Simulation summary

## orthorhombic Cd3 Mn1 O4 [Pmmm]
PBEsol+DMFT results
remark: not the ground state
maximum PM-phase persistent d-shell moment: 4.859 Bohr magnetons
largest equal-time local magnetic moment of any d shell: 4.873 Bohr magnetons

## Sc2IrCu [Fm-3m]
HISS results
calculated band-gap energy: 0.00 eV

## orthorhombic Hg1 Mg1 Se2 [Pmc2_1], biaxially strained by +2.4% in the (001) plane
hybrid DFT (HSE06) results
calculated minimum vertical band gap: 1.476 eV
E_strained − E_unstrained: 8.234 meV per atom
average in-plane stress (σ_xx + σ_yy)/2 (tensile > 0): 1.931 GPa

## monoclinic H1 La1 Se1 Te1 [Pm]
RPA@r²SCAN results
remark: doubtful: it includes the strain energy of another functional's geometry
E_form: -1.14 eV per atom

## cubic N1 Nb1 [Pm-3m]
r²SCAN+SOC results
volume: 12.7 A^3/atom
measured: N1 Nb1 (Fm-3m): volume 10.52 Å³/atom (diffraction)

## hexagonal As1 Na3 Sb2 Sr3 [P-62m]
DFT (r2SCAN) results
cell parameter a: 8.139 angstrom
unit cell dimension c: 4.777 angstrom
density: 3.940 g/cc
mean NN distance: 3.159 angstrom
shortest center-to-vertex distance in the Na coordination polyhedron: 3.054 angstrom
longest Na bond length in the first coordination shell: 3.805 angstrom

## hexagonal Al1 N1 [P6_3/mmc]
LAK results
remark: doubtful: it includes the strain energy of another functional's geometry
ΔE relative to the WZ phase: 378.1 meV per atom

## orthorhombic Cd1 Hg1 Te4 Zn2 [Amm2]
Stillinger-Weber (force field) results
lowest optical-branch frequency at the BZ center (negative for an imaginary mode): 44.49 cm⁻¹